When MgZnO2 (Cm) (-1% biaxial strain in the (010) plane) is calculated with DFT-LDA, the volume is 11.5 Å³/atom.
When ordered PtGe₀.₂₅Si₀.₇₅ (#11) is calculated with TPSS, the volume is 15.4 Å³/atom.
When MoZrSi₂ (#25) is calculated with DFT-LDA, the volume is 15.8 Å³/atom.
We ran DFT-LDA on rhombohedral antimony (+1% biaxial strain in the (0001) plane) and found that its volume is 30.0 Å³/atom. In experiments on unstrained Sb (R-3m), the volume is 29.99 Å³/atom (78 K, diffraction).
When Bi₂ZrMg (#166) is calculated with DFT (PBEsol), the volume is 26.8 Å³/atom.
When palladium monosilicide (PdSi) (#221) (at 1.5 GPa) is calculated with PET-OMat-S (machine-learned potential), the volume is 14.1 Å³/atom. As measured, PdSi (Pnma) at ambient pressure has a volume of 14.51 Å³/atom (diffraction).
When AlNb₄Te₈ (#216) (-1.5% biaxial strain in the (111) plane) is calculated with PET-OMAD-S (machine-learned potential), the volume is 25.7 Å³/atom.
We ran DFT (PBEsol) on AgTi (#187) (at 7.5 GPa) and found that its volume is 15.5 Å³/atom. In experiments on AgTi (P4/mmm) at ambient pressure, the volume is 17.17 Å³/atom (diffraction).
We ran PET-OMat-S (machine-learned potential) on Ta3NbC4 (C2/m) (+1.6% uniaxial strain along [010]) and found that its volume is 11.4 Å³/atom.
When WMoSe4 (P-6m2) is calculated with optB88-vdW, the volume is 21.4 Å³/atom.
When Ba2ZrHfO6 (Fm-3m) is calculated with MACE-MPA-0 (machine-learned potential), the volume is 15.1 Å³/atom.
We ran DFT (PBE) on Na2CO3 (C2/m) (+3% biaxial strain in the (010) plane) and found that its volume is 12.5 Å³/atom. When unstrained Na2CO3 (C2/m) is measured, the volume is 11.56 Å³/atom (295 K, diffraction).
When CSi3 (P-4m2) (at 6 GPa) is calculated with DFT (PBE), the volume is 14.2 Å³/atom.
When Ba₃O₂S (#139) is calculated with SevenNet-0 (machine-learned potential), the volume is 26.5 Å³/atom.
We ran MACE-MPA-0 (machine-learned potential) on PtCuAl (Fmmm) and found that its volume is 16.1 Å³/atom.
When NiTiSi₄ (#22) is calculated with DFT (PBE), the volume is 13.4 Å³/atom.
We ran DFT (PBEsol) on ordered Ga₀.₇₅Al₀.₂₅As (#115) and found that its volume is 22.8 Å³/atom.
When Li₅NCl₂ (#166) (-0.75% uniaxial strain along [1-100]) is calculated with PET-MAD-S 1.6 (machine-learned potential), the volume is 13.5 Å³/atom.
When Nb₃ZrHfN₅ (#44) is calculated with PET-OMat-S (machine-learned potential), the volume is 11.4 Å³/atom.
When colquiriite LiCAF is calculated with PET-MAD-S 1.6 (machine-learned potential), the volume is 11.6 Å³/atom. In the lab, it shows a volume of 11.63 Å³/atom (diffraction).
We ran DFT (PBE) on platinum diarsenide (PtAs₂) (#58) and found that its volume is 19.3 Å³/atom. In the lab, PtAs2 (Pa-3) shows a volume of 17.70 Å³/atom (diffraction).
We ran DFT-LDA on SnPbSeTe (#160) and found that its volume is 28.7 Å³/atom.
We ran rev-vdW-DF2 on CdSiAsBr (#156) and found that its volume is 27.6 Å³/atom.
When fcc Ir (Fm-3m) (at 4.5 GPa) is calculated with GFN1-xTB (tight binding), the volume is 14.9 Å³/atom. Experimentally, Ir (Fm-3m) at ambient pressure has a volume of 14.15 Å³/atom (diffraction).